Computed values

formula; symmetry; case; functional; remark; result; measured
Ho₂LuScS₆; R3, No. 146; -; HSE06; 4f levels left out; theoretical band gap 3.06 eV; -
La₄N₃F₃; Pmma, No. 51; -; r2SCAN; -; magnetic moment 0.00 μB per atom; -
BaTiN₂; I4̄2d, No. 122; -; HSEsol; -; formation energy -1.42 eV per atom; -
rutile-type NiF₂; -; start: HSE06; spin-polarised G₀W₀@HSE06; -; margin from the conduction edge up to the lowest empty d level by G0W0 from HSE06 0.58 eV; -
Tl₄InAs₃; P1, No. 1; spin-restricted; r2SCAN+rVV10; -; "density 8.54 g/cm³; cohesive energy 2.70 eV/atom; states at Fermi level 0.038 per eV per atom"; -
MgFeInTe₄; P3m1, No. 156; -; r2SCAN; -; volume 33.0 Å³ per atom; -
IrAsTe; Pca21; -; r2SCAN; -; volume 19.9 Å³ per atom; -
cotunnite-type MgH₂; -; -; PBE; -; volume 8.3 Å³ per atom; MgH2 (P42/mnm): volume = 10.27 Å³/atom (diffraction)